Task: estimate the PBE+D3(BJ) result for epsilon-GaSe.
Answer: lattice constant a 3.780 Å, lattice constant c 15.86 Å, density 5.030 g/cm³, mean distance to the nearest neighbour 2.467 Å and mean spacing of the layers 7.931 Å
Measurements on it find a = 3.749, c = 15.907 Å (epsilon-GaSe, hexagonal layered, powder X-ray diffraction). Measurements on GaSe (hexagonal (lamellar)) find a density of 5.01 g/cm³.

Task: estimate the MACE-MPA-0 (machine-learned potential) result for the (001) surface of BaLa2ZrO6 (P21/c) (12.0 Å film).
Answer: surface energy 0.48 J/m²